DFT results

formula & space group & lab value & functional & remark & formation energy from the elements [eV/atom] \\
\hline
AuBGeS$_{4}$ & I$\bar{4}$ & - & PET-MAD-S 1.6 (machine-learned potential) & - & -0.33 \\
GdNiAl$_{4}$Ge$_{2}$ & R$\bar{3}$m & - & MACE-MPA-0 (machine-learned potential) & - & -0.48 \\
In$_{4}$Te$_{3}$ & Pnnm & formation enthalpy = -235.5 kJ/mol (powder, 298.15 K, bomb calorimetry of the reaction with Te to InTe) & DFT (r2SCAN) & - & -0.40 \\
NaAgC$_{2}$ & P4$_{2}$/mmc & - & DFT-PBEsol & - & 0.62 \\
BaAg$_{2}$Si & R3m & - & r2SCAN+rVV10 & - & -0.16 \\
Ir$_{7}$In & Fm$\bar{3}$m & - & SG4 & - & 0.04 \\
CaOsCoC$_{2}$ & I$\bar{4}$m2 & - & r2SCAN+rVV10 & doubtful: it includes the strain energy of another functional's geometry & 0.09 \\
ordered Sc$_{3}$P$_{2}$Se$_{0.5}$S$_{0.5}$ & C2 & - & DFT-PBEsol & - & -1.71 \\
PuSi$_{2}$ & Cmmm & - & DFT (r2SCAN) & - & -0.63 \\
ordered Mg$_{0.5}$Cd$_{0.5}$MnTe$_{2}$ & R3m & - & DFT-PBEsol & not the ground state & -0.22 \\
SrAuSe2 & C2/m & - & DFT (r2SCAN) & - & -1.19 \\
ordered In$_{0.25}$Al$_{0.75}$P & P$\bar{4}$m2 & - & r2SCAN+rVV10 & doubtful: it includes the strain energy of another functional's geometry & -0.62 \\
ordered MnHgS$_{0.5}$Te$_{1.5}$ & R3m & - & DFT (r2SCAN) & not the ground state & -0.40 \\
Ti$_{5}$Mo$_{3}$ & P4/mmm & - & BEEF-vdW & doubtful: it includes the strain energy of another functional's geometry & -0.04 \\
La$_{10}$Ag$_{8}$ZnAu & I4/mmm & - & hybrid DFT (HSE06) & doubtful: it includes the strain energy of another functional's geometry & -0.33 \\
AgZnGaSe$_{3}$ & Cm & - & r2SCAN+D3(BJ)-ATM & - & -0.61 \\
K2TeCl4I2 & I4/m & - & DFT-PBEsol & - & -1.18 \\
Ba$_{2}$SrHf$_{3}$O$_{9}$ & Cmmm & - & WC & doubtful: it includes the strain energy of another functional's geometry & -3.46 \\
MgScPt4Ga2 & Amm2 & - & LAK & doubtful: it includes the strain energy of another functional's geometry & -0.91 \\
Nb$_{7}$Ru & I4/mmm & - & DFT (r2SCAN) & - & -0.15 \\
Cu$_{5}$CoPd$_{3}$Pt & Pmm2 & - & hybrid DFT (HSE06) & doubtful: it includes the strain energy of another functional's geometry & -0.15 \\
Pb$_{2}$CdSn$_{2}$S$_{5}$ & R$\bar{3}$m & - & PET-OMAD-S (machine-learned potential) & - & -0.51 \\
PtFePdNi & P2/m & - & DFT (r2SCAN) & - & -0.12 \\
Ta$_{2}$GeSeTe & P3m1 & - & rev-vdW-DF2 & - & -0.32 \\